r2SCAN gives a free-standing 2D crystal of MoSTe [R3m] (2 ML) (remark: doubtful) an electron affinity χ of 3.28 eV.
PW91 predicts that the (11-20) surface plane of ordered ZnSe0.5Te0.5 [P3m1] (t_film = 8.2 Å) has an electron affinity χ of 3.51 eV.
r2SCAN predicts that the (11-20) surface plane of NaYS2 (sodium yttrium sulfide) [R-3m] (t_film = 7.9 Å) has an electron affinity χ of 2.36 eV.
PBEsol predicts that a free-standing 2D crystal of Hf2TeSeS2 has an electron affinity χ of 5.03 eV.
HSE06 gives a sheet of PtS2 [P-3m1] (1 layer) an electron affinity χ of 4.35 eV.
RPBE gives the (11-20) surface plane of ordered CdS0.2Se0.8 [R3m] (t_film = 6.5 Å) an electron affinity χ of 3.84 eV.
HSE06@PBE gives the (0 0 1) surface plane of orthorhombic disilver sulfate [Fddd] (t_film = 15.3 Å) an electron affinity χ of 4.51 eV.
PBEsol gives the (1 0 0) surface plane of GeSiN2O [P21] (t_film = 4.8 Å) an electron affinity χ of 4.18 eV.
rVV10 predicts that a free-standing 2D crystal of Bi3Sb2AsSe3Te6 (remark: doubtful) has an electron affinity χ of 4.94 eV.
PBE+D3 gives the (1 0 0) surface plane of silver indium gallium selenide (Ag2InGaSe4) [I-4] (t_film = 15.0 Å) an electron affinity χ of 5.14 eV.
HSE06@PBE predicts that the (0 0 1) surface plane of α-cristobalite germanium(IV) oxide (t_film = 5.5 Å) has an electron affinity χ of 5.66 eV.
MS2 gives the (0 0 1) surface plane of TiGeO4 [I41/a] (t_film = 10.2 Å) an electron affinity χ of 4.47 eV.
PBE0@PBE predicts that the (10-10) surface plane of hexagonal cadmium monosulfide (t_film = 18.2 Å) has an electron affinity χ of 4.17 eV. In experiments on CdS (P63mc), the electron affinity is 4.5 eV (n-type).
PBE+D3(BJ) predicts that a free-standing 2D crystal of 2H-stannic sulfide [P-3m1] (number of layers: 1) has an electron affinity χ of 5.17 eV. Experiment gives SnS2 (P-3m1) an electron affinity of 4.24 eV.
PBEsol gives the (11-20) surface plane of ordered AlAs0.5Sb0.5 [P3m1] (t_film = 4.2 Å) an electron affinity χ of 3.61 eV.
PW91 predicts that the (10-10) surface plane of wurtzite zinc monoxide [P63mc] (t_film = 14.0 Å) has an electron affinity χ of 4.97 eV. In experiments on it, the electron affinity is 4.6 eV (single crystal, (10-10) face, sputtered and annealed, extrapolated to time zero after annealing, ARUPS).
PBEsol predicts that the (1 0 0) surface plane of R-diniobium pentoxide (t_film = 6.5 Å) has an electron affinity χ of 3.84 eV. Experiment gives Nb2O5 (phase not stated) an electron affinity of 4.25 eV.
PBE0@PBE gives the (1 1 1) surface plane of Cs2TeI6 (cesium hexaiodotellurate(IV)) [Fm-3m] (t_film = 6.7 Å) an electron affinity χ of 3.58 eV.
PBE predicts that the (1 0 0) surface plane of ordered Sn0.5Ge0.5O2 [Pmn21] (t_film = 6.2 Å) has an electron affinity χ of 6.36 eV.
PBE predicts that the (1 1 0) surface plane of sphalerite (zinc monosulfide) (t_film = 15.1 Å) has an electron affinity χ of 3.61 eV. Experiment gives it an electron affinity of 3.8 eV ((110) face, photoemission ionisation energy minus band gap).
PBE gives the (11-20) surface plane of cadmium manganese telluride (CdMnTe2) [R3m] (t_film = 4.6 Å) (remark: not the ground state) an electron affinity χ of 4.12 eV.
PBE0@PBE predicts that a free-standing 2D crystal of ordered MoSe1.5Te0.5 (remark: doubtful) has an electron affinity χ of 2.85 eV.
HSEsol gives the (100) surface of NaZnP [P4/nmm] (6.0 Å film) an electron affinity χ of 3.18 eV.
RPBE+D3 gives the (110) surface of CdO [F-43m] (9.1 Å film) an electron affinity χ of 4.91 eV.
PBE gives the (1 0 0) surface plane of ordered Hf0.5Ti0.5O2 [C2/m] (t_film = 10.1 Å) an electron affinity χ of 3.65 eV.
HSE06@PBE predicts that the (1 1 0) surface plane of cubic gallium monophosphide (t_film = 11.7 Å) has an electron affinity χ of 3.89 eV. Experiment gives it an electron affinity of 3.45 eV (single crystal, (110) face, cleaved surface, approximate preliminary value, photoemission).
LDA gives the (0 0 1) surface plane of cubic stannous telluride (t_film = 15.7 Å) an electron affinity χ of 4.14 eV. Measurements on SnTe (cubic, Fm-3m) find an electron affinity of 4.5 eV (298 K).
LDA predicts that a free-standing 2D crystal of BiSbSe2Te [R3m] (2 ML) has an electron affinity χ of 5.06 eV.
PBE gives a free-standing 2D crystal of niobium molybdenum rhenium sulfide (NbMoReS6) [Cm] (3 ML) (remark: doubtful) an electron affinity χ of 4.61 eV.
r²SCAN+D3(BJ) gives the (1 1 0) surface plane of tetragonal strontium acetylide (t_film = 5.8 Å) an electron affinity χ of 2.50 eV.
PBE gives the (11-20) surface plane of HfSiC2 [R3m] (t_film = 5.0 Å) an electron affinity χ of 3.61 eV.
PBE+rVV10L predicts that a sheet of WSeTe [P-3m1] (2 layers) (remark: doubtful) has an electron affinity χ of 4.53 eV.